DFT results

ordered In₀.₅Al₀.₅N (Cm), on the lattice of GaAlN2 by DFT (PBEsol) => computed Eg (direct) 1.844 eV [expt.: In0.5Al0.5N (alloy, wurtzite, P63mc): optical gap = 2.56 eV (film, sputtered on sapphire, degenerate n-type 10^20-10^21 cm-3, Burstein-Moss shifted)]
Zr₂TiSiO₈ (Cmmm), -3% uniaxial strain along [100] by r2SCAN meta-GGA => computed Eg (direct) 2.129 eV
Cu₂O (Pn3̄m), +4.5% shear strain between [001] and [110] by GW (G₀W₀@PBEsol) => computed Eg (direct) 1.224 eV [expt.: unstrained Cu2O (Pn-3m): band gap = 2.1 eV (298 K)]
ordered Cs₀.₇₅Rb₀.₂₅Cl (Cmmm), -1% biaxial strain in the (001) plane by HSE06@PBE => computed Eg (direct) 6.266 eV
ordered Mg₀.₂₅Zn₀.₇₅O (Cm), -1% uniaxial strain along [001] by DFT (PBEsol) => computed Eg (direct) 1.228 eV [expt.: Mg0.25Zn0.75O (alloy, P63mc): band gap = 3.83 eV (film, optical absorption)]
ordered InGa₀.₅Al₀.₅S₃ (R3) by DFT (PBE) => computed Eg (direct) 0.813 eV
TiSiC2 (R3m), +1.6% uniaxial strain along [0001] by HSE06+D3(BJ) => computed Eg (direct) 2.153 eV
IrSb₃ (Im3̄), -0.8% uniaxial strain along [111] by AM05 => computed Eg (direct) 0.183 eV
B₂PN (P4̄m2), -2.4% biaxial strain in the (001) plane, other dimensions held by GW (G₀W₀@PBE) => computed Eg (direct) 1.156 eV
MoS₂, 2D slab, +1% uniaxial strain along a shortest lattice vector, other dimensions held by DFT (PBE) => computed Eg (direct) 1.631 eV
Sc2O2Se (I4/mmm), at 6 GPa by HSEsol => computed Eg (direct) 3.188 eV
LaTeCl (P4/nmm) by GW (G₀W₀@PBE) => computed Eg (direct) 1.319 eV